According to DFT (r2SCAN), triclinic potassium copper oxide (K4CuO4) (P-1) has a volume of 18 Å³/atom.

At the DFT (PBE) level, orthorhombic dipotassium peroxide (Cmce) shows a volume of 20 Å³/atom.

At the DFT (PBE) level, hexagonal Tm-Pt-Al compound Tm3Pt5Al (P-62m) shows a volume of 19 Å³/atom.

According to DFT (r2SCAN), orthorhombic cesium thallium titanium oxide (CsTlTiO3) (Cmcm) has a volume of 20 Å³/atom.

According to DFT (r2SCAN), rhombohedral Ba2Ni3Si3P6 (R32) has a volume of 19 Å³/atom.

At the DFT (r2SCAN) level, tetragonal barium strontium rhenium oxide (BaSrRe2O6) (P4/mmm) shows a volume of 13 Å³/atom.

According to r2SCAN+rVV10, LuCl3 (P63/mmc) has a volume of 31 Å³/atom.

At the DFT (r2SCAN) level, rhombohedral dititanium trisulfide (R-3c) shows a volume of 18 Å³/atom.

According to DFT (r2SCAN), hexagonal La-Au-Pb compound LaAuPb (P63mc) has a volume of 27 Å³/atom.

At the DFT (r2SCAN) level, CsAu2As (P4/nmm) shows a volume of 31 Å³/atom.

At the DFT (r2SCAN) level, W3As2O12 (P31m) shows a volume of 15 Å³/atom.

According to DFT (PBE), monoclinic Pb3O2Te (P21/m) has a volume of 27 Å³/atom.

According to r2SCAN+rVV10, tetragonal thallium nickel selenide (TlNi2Se2) (I4/mmm) (spin polarization neglected) has a volume of 20 Å³/atom. Measurements on TlNi2Se2 (I4/mmm) find a volume of 20.28 Å³/atom (diffraction).

According to DFT (LDA), hexagonal lithium iron cobalt phosphide (LiFe3Co3P4) (P-6m2) has a volume of 11 Å³/atom.

At the r2SCAN+rVV10 level, orthorhombic Ag2SiTe3 (Imm2) shows a volume of 30 Å³/atom.

At the DFT (r2SCAN) level, BeCr2Se4 (Fd-3m) shows a volume of 19 Å³/atom.

According to DFT (r2SCAN), NaYSn (P63/mmc) has a volume of 27 Å³/atom.

At the DFT (r2SCAN) level, hexagonal lead beryllium oxide (PbBe3O4) (P-62c) shows a volume of 10 Å³/atom.

According to r2SCAN+U, Li2CrVO4 (C2/m) has a volume of 9 Å³/atom.

According to HSEsol, InAlSnCl6 (Pna21) has a volume of 29 Å³/atom.

At the DFT (r2SCAN) level, orthorhombic barium chromium sulfide (Ba2CrS4) (Cmcm) shows a volume of 30 Å³/atom.

According to r2SCAN+U, rhombohedral strontium manganese rhenium oxide (Sr6Mn5Re6O32) (R-3) has a volume of 14 Å³/atom.

At the HSEsol level, tetragonal sodium indium bromide (Na4InBr5) (I4/m) shows a volume of 28 Å³/atom.

At the r2SCAN+U level, NiAs-type MnO (P63/mmc) shows a volume of 11 Å³/atom. As measured, MnO (Fm-3m) has a volume of 11.02 Å³/atom (diffraction).

According to DFT (r2SCAN), ThMnNiGe2 (I-4m2) has a volume of 18 Å³/atom.

According to DFT (r2SCAN), orthorhombic lanthanum copper tin sulfide (LaCuSnS3) (Cmcm) has a volume of 22 Å³/atom.

According to DFT (r2SCAN), tetragonal rubidium calcium iron phosphide (RbCaFe4P4) (P4/mmm) has a volume of 18 Å³/atom.

At the r2SCAN+rVV10 level, monoclinic lutetium silver gold oxide (Lu2AgAuO4) (P2/m) (spin polarization neglected) shows a volume of 15 Å³/atom.

At the DFT (r2SCAN) level, CeRu6B3 (P-6) shows a volume of 13 Å³/atom.

According to DFT (r2SCAN), monoclinic potassium lanthanum manganese telluride (K2La2MnTe5) (Cm) has a volume of 37 Å³/atom.

At the r2SCAN+rVV10 level, monoclinic rubidium beryllium arsenide (RbBeAs) (C2/m) shows a volume of 26 Å³/atom.

According to r2SCAN+U, Suzuki-type Na6FeCl8 has a volume of 23 Å³/atom.